NbPd2 [Immm, no. 71] | PET-OMat-S (machine-learned potential) | volume per atom: 16 Å3/atom
ScMnPt4 [F-43m, no. 216] | PBEsol | magnetization M: 0.8 μ_B/atom
CoAg [R-3m], -0.8% biaxial strain in the (0001) plane | r²SCAN | volume per atom: 14 Å3/atom
Al9In3N2 [P-3m1, no. 164] | PBEsol (remark: doubtful: the cell is unstable against strain in DFT) | elastic stiffness coefficient c11: 91.33 GPa | elastic stiffness coefficient c12: 89.23 GPa | elastic stiffness coefficient c13: 63.29 GPa | elastic stiffness coefficient c33: 103.8 GPa | elastic stiffness coefficient c44: 26.29 GPa
CuP2MoSe6 [C2/c] | HSE06 | magnetization M: 0.3 μ_B/atom
AgSn [Pm-3m, no. 221] | TPSS | volume per atom: 22 Å3/atom
LiLuCl4 [I41/a] | LDA | electron band mass: 1.60 m_e
Sc2BiSbO8 [Cmmm] | r²SCAN | bulk elastic modulus: 179 GPa
Ti2Nb2CoAl7 [Imm2, no. 44] | r²SCAN | volume per atom: 15 Å3/atom
SrCa5Ir2O12 [P1, no. 1] | HSE06 | maximum local spin moment: 1.701 Bohr magnetons
Pb2CdSnTe4 [R3m, no. 160], uniaxial [0001] strain of -1.5%, laterally clamped | TASK | calculated band gap: 0.7 eV
MnPt4Li3 [Pmmm, no. 47] | PBEsol (remark: without LO-TO splitting) | highest Γ-point phonon frequency: 433 cm^-1
rhombohedral S | HSE06+D3 (remark: doubtful: two programs disagree under rev-vdW-DF2) | unit cell dimension c: 4.532 Å; vs observed: a = 10.766, c = 4.225 Å (183 K, diffraction)
AlNbRu4Co2 [Pmm2, no. 25] | PBEsol | N(E) within ~0.2 eV of EF: 1.236 states/eV per atom
Zr2AlO [P63/mmc] | GAM | ΔEf: -1.1 eV per atom
CuPdAu7 [P312, no. 149] | r²SCAN | N(E) within ~0.4 eV of EF: 0.305 states/eV per atom